Formula & Symmetry & System & experiment & Theory & Remark & Result \\
\hline
stannite copper manganese tin sulfide & I-42m & +1.5% biaxial (100) strain at constant perpendicular cell length & Cu2MnSnS4 (I-42m): ordered moment = 4.28 μB (for Mn, at 2 K, by neutron diffraction, on a single crystal) & GGA-PBE & - & largest atomic spin magnetic moment 4.155 μ_B; strain energy 3.509 meV/atom; average in-plane stress (tensile positive) 1.947 GPa \\
CoCsSiO₄ & Pna2₁ & - & - & r²SCAN & - & largest atomic spin magnetic moment 3.010 μ_B \\
sarcopside-type Ni3P2O8 & P21/c & +3% uniaxial strain along [010] & - & GGA-PBEsol & - & largest atomic spin magnetic moment 1.617 μ_B; strain energy 4.947 meV/atom; uniaxial stress (tension positive) 5.347 GPa \\
VCdKF₇ & Cmcm & - & - & r²SCAN & - & largest atomic spin magnetic moment 1.000 μ_B \\
barium manganese trioxide & R3m & biaxial ε_∥ = +3%, (0001) plane & unstrained BaMnO3 (hexagonal, P63/mmc): ordered moment = 3 μB (for Mn, 1.8 K) & HSE & - & largest atomic spin magnetic moment 2.960 μ_B \\
FeAs & Pnma & on the lattice of FeP & unstrained FeAs (MnP type, Pnma): ordered moment = 0.5 μB (for Fe, double helix magnetic order) & r²SCAN & - & largest atomic spin magnetic moment 0.978 μ_B \\
Mn₉Sr₄O₁₇ & C2 & - & - & PBE+U & - & largest atomic spin magnetic moment 4.400 μ_B \\
AuNiP₃ & C2/m & - & - & GGA-PBE & - & largest atomic spin magnetic moment 0.000 μ_B \\
NiLu₄Mg & F-43m & - & - & GGA-PBE & - & largest atomic spin magnetic moment 0.000 μ_B \\
NaCoO2 & Pmmn & - & - & GGA-PBE & doubtful & largest atomic spin magnetic moment 0.626 μ_B \\
Ni₄Ba₃Ge₁₂Si₄ & I4/mmm & - & - & GGA-PBE & - & largest atomic spin magnetic moment 0.000 μ_B \\
CoMgO₂ & Pmn2₁ & - & - & HSE03 & - & largest atomic spin magnetic moment 2.664 μ_B \\
Hf2TiVO8 & Cm & - & - & PBE+U & - & largest atomic spin magnetic moment 1.060 μ_B \\
MnPS3 & - & sheet & - & GGA-PBEsol & not the ground state & largest atomic spin magnetic moment 4.038 μ_B \\
Ga₂FeMnF₁₀ & C2/m & biaxial ε_∥ = +3%, (001) plane & - & r²SCAN & - & largest atomic spin magnetic moment 4.129 μ_B \\
CrVCl₆ & - & freestanding sheet & - & revPBE & - & largest atomic spin magnetic moment 2.728 μ_B \\
calcite-type chromium(III) borate & - & - & - & HSE03 & - & largest atomic spin magnetic moment 2.489 μ_B \\
MnCuNaO₂ & Pnma & - & - & PBE+U & - & largest atomic spin magnetic moment 4.170 μ_B \\
chromium sulfur bromide & Pmmn & +0.8% [001] uniaxial strain & CrSBr (Pmmn): ordered moment = 3.09 μB (for Cr, at 1.8 K, by neutron diffraction, on a powder) & rev-vdW-DF2 & - & largest atomic spin magnetic moment 2.885 μ_B; strain energy 0.025 meV/atom; uniaxial stress (tension positive) 0.167 GPa \\
VCdAuF₆ & P-31c & - & - & r²SCAN & - & largest atomic spin magnetic moment 1.910 μ_B \\
NbVO₄ & P-4m2 & using the LuNbO₄ cell parameters & - & GGA-PBEsol & doubtful & largest atomic spin magnetic moment 1.398 μ_B \\
vanadium dichloride & C2/m & [010]–[001] shear strain: +4.5% & - & HSE & - & largest atomic spin magnetic moment 2.619 μ_B \\
Ti3VO8 & Cmmm & -2.4% biaxial strain in the (100) plane & - & GGA-PBEsol & - & largest atomic spin magnetic moment 0.794 μ_B; strain energy 24.34 meV/atom; average in-plane stress (tensile positive) -16.40 GPa \\
NaMoCs₂F₆ & Fm-3m & +2.4% biaxial (111) strain at constant perpendicular cell length & - & GGA-PBE & - & largest atomic spin magnetic moment 1.719 μ_B; strain energy 4.801 meV/atom; average in-plane stress (tensile positive) 1.649 GPa \\